Calculated properties

crystal; space group; system; experiment; theory; remark; largest atomic spin magnetic moment [Bohr magnetons]
high-pressure clinoenstatite (MgSiO3); C2/c; Cr substituting for Si, 1 in 8; -; PBEsol; doubtful: two programs disagree under PBEsol; 1.497
Al2V2O7(001) surface; #15; film 4.8 angstroms in thickness; -; r²SCAN+D3(BJ)-ATM; -; 0.805
ordered USi0.5Ge0.5O4; #82; -; -; r²SCAN; -; 1.736
Ca4IrO6; #167; -; ordered moment 0.42 μB (for Ir, 4 K, neutron powder diffraction); PBEsol; -; 0.569
MoBr3; Pmmn; -; -; mBEEF; -; 2.171
HfFeIrGa(110) surface; #216; film 4.3 angstroms in thickness; -; HSE03; -; 2.788
ordered Hf0.8Zr0.2Co; #123; -; -; HSE06; -; 1.694
LaFeO3(11-20) surface; #167; film 10.9 angstroms in thickness; -; HISS; -; 4.037
AcCuF6; R-3m; (11-20) surface, 7.1 Å film; -; r²SCAN; -; 1.147
FeZrBr6; #12; tellurium substitutional on bromine (site 2 of 2), substituted fraction x = 1/24; -; DD-r²SCANH; doubtful: the run may have ended in a false, metastable or unconverged electronic or spin state; 3.720
Li2ReO3; #167; neutral antisite lithium on the rhenium sublattice, 48-atom host supercell; -; HSE06; -; 1.702
Ca2RuRhO6; C2/m; (110) surface, 5.9 Å film; -; HSE06; -; 1.463